- CdMg6S7 in R3m: SevenNet-0 (machine-learned potential) cell volume per atom 23.5 Å3/atom
- strontium diazenide in I4/mmm: rVV10 DOS within ~0.2 eV of EF 0.527 states/eV per atom, ⟨vF⟩ 4.995 10⁵ m/s, polarization-averaged intraband plasma energy 4.936 eV, intraband plasma energy for polarisation parallel to the basal plane 4.118 eV, c-axis Drude plasma frequency 6.260 eV, (ρλ)_avg over directions 11.25 10⁻¹⁶ Ω m²
- BaGaAlS4 in P4/nbm: DFT-PBEsol relative permittivity εr (electronic contribution, averaged over directions) 4.941, long-wavelength index of refraction (isotropic average) 2.223, Δn (ne − no) 0.152
- PdScZn in Cmcm: DFT-r2SCAN bulk resistivity at room temperature 17.6 uOhm cm
- copper gallium oxide in I-42d: DFT-r2SCAN calculated density 5.850 g cm⁻³, nearest-neighbor distance averaged over all atoms 1.916 Å, lattice parameter a 4.644 Å, c-axis lattice parameter 8.699 Å, average O-site bond length (4 nearest neighbors) 1.977 Å; vs measured: CuGaO2 (R-3m): density 6.034 g/cm³ (X-ray)
- CaScAu2Ga2 in P-3m1, on the lattice of SrScAu2Ga2: DFT-r2SCAN DOS within ~0.2 eV of EF 0.425 states/eV per atom
- SrCu in R-3m: vdW-DF3-opt2 DOS within ~0.2 eV of EF 0.557 states/eV per atom, ⟨vF⟩ 4.686 10⁵ m/s
- ordered Cs0.5K0.5Br0.5I0.5 in R3m, -1% uniaxial strain along [0001]: PBEsol+D3 cell volume per atom 42.4 Å3/atom
- ordered AlSe0.5S0.5 in R3m: PBEsol+D3 lowest optical phonon frequency at Γ (imaginary shown as negative) 74.48 cm^-1
- N4Ta3Ti3 in P4mm, on the lattice of Ta3W3N4: DFT-r2SCAN DOS within ~0.2 eV of EF 0.449 states/eV per atom
- ZrZn2Ga in I4/mmm: DFT-PBEsol (ρλ)_avg over directions 9.563 10⁻¹⁶ Ω m², ρλ perpendicular to the c-axis 10.56 10⁻¹⁶ Ω m², ρλ along the c-axis 8.038 10⁻¹⁶ Ω m², Poisson's ratio (Hill) 0.327, polycrystalline P-wave velocity 4.612 km s⁻¹, isotropic aggregate VS 2.336 km s⁻¹
- AlBaGaSe4 in Ama2: DD-RSH-CAM theoretical direct gap Eg,dir 4.104 eV
- ordered CaHf0.5Zr0.5Sb1.5P0.5 in Pm: rev-vdW-DF2 cell volume per atom 26.2 Å3/atom
- Al4As4MgSe in R3m, on the lattice of CdAl4As4Se: DFT-PBEsol ε(0) 11.1
- CaSbAsO6 in P312: OFR2 electron effective mass 0.41 m_e
- monoclinic fergusonite lutetium niobate: DFT-HSE06 average bond length from Lu to its 8 closest atoms 2.325 Å
- transjordanite (dinickel phosphide): PBEsol+DMFT largest screened d-shell local moment in the paramagnetic phase 0.072 μ_B, maximum short-time (τ = 0) d-shell moment 1.004 μ_B, quasiparticle mass enhancement 1/Z 1.256
- Ti2Ir in I4/mcm, on the lattice of Zr2Ir: DFT-PBEsol (remark: without LO-TO splitting) ω_max(Γ) 223 cm^-1
- AlLuO8Ta2 in Cmmm: DFT-PBEsol isotropic aggregate VS 3.427 km s⁻¹, Debye temperature from elastic wave velocities 504.2 K
- Cl6GeKLi in F-43m: DFT-HSE06 formation enthalpy -1.29 eV/atom
- CaMnF6 in R-3, -3% uniaxial strain along [0001]: DFT-r2SCAN maximum local spin moment 2.567 μ_B, energy difference ΔE with respect to the unstrained lattice 1.310 meV atom⁻¹, axial stress under uniaxial loading (tensile positive) -0.921 GPa
- Ag2GeSTe2 in Cmc21: DFT-r2SCAN lattice parameter a 13.21 Å, b lattice parameter 7.403 Å, c-axis lattice parameter 6.861 Å, calculated density 5.698 g cm⁻³, nearest-neighbor distance averaged over all atoms 2.471 Å
- Nb2W in P-1, on the lattice of WMo2: DFT-r2SCAN DOS within ~0.2 eV of EF 0.797 states/eV per atom
- AgCaP in P63/mmc: TM cell volume per atom 20.2 Å3/atom; vs measured: AgCaP (P-62m): volume 19.93 Å³/atom (diffraction)
- Cu6TaVZn4 in I4/mmm, +2.4% shear strain between [110] and [001]: DFT-r2SCAN lowest optical phonon frequency at Γ (imaginary shown as negative) 85.95 cm^-1
- B35 iron germanide, +1.5% biaxial strain in the (10-10) plane: DFT-PBEsol magnetization M 0.67 Bohr magnetons per atom; vs measured: unstrained FeGe (cubic B20, P213): saturation moment per atom 0.5 μB
- AlCuHg2SSe3 in Cm: DFT-r2SCAN (remark: doubtful: the gap is so narrow that the bands may be inverted) electron effective mass 0.06 m_e
- Nb4ZnAlC2 in P-6m2: N12 DOS within ~0.2 eV of EF 0.433 states/eV per atom
- CuO6Sr4Zn in C2/m: DFT-PBEsol cell volume per atom 14.4 Å3/atom
- Gd3MgO in Pm-3m: DFT-HSE06 (remark: not the ground state) cell volume per atom 23.6 Å3/atom
- MgNb2O6 in P21/c: DFT-PBEsol isotropic aggregate VS 3.605 km s⁻¹, Debye temperature from elastic wave velocities 523.2 K
- Bi2H2ClI3 in P3m1: r²SCAN+D3(BJ) formation enthalpy -0.37 eV/atom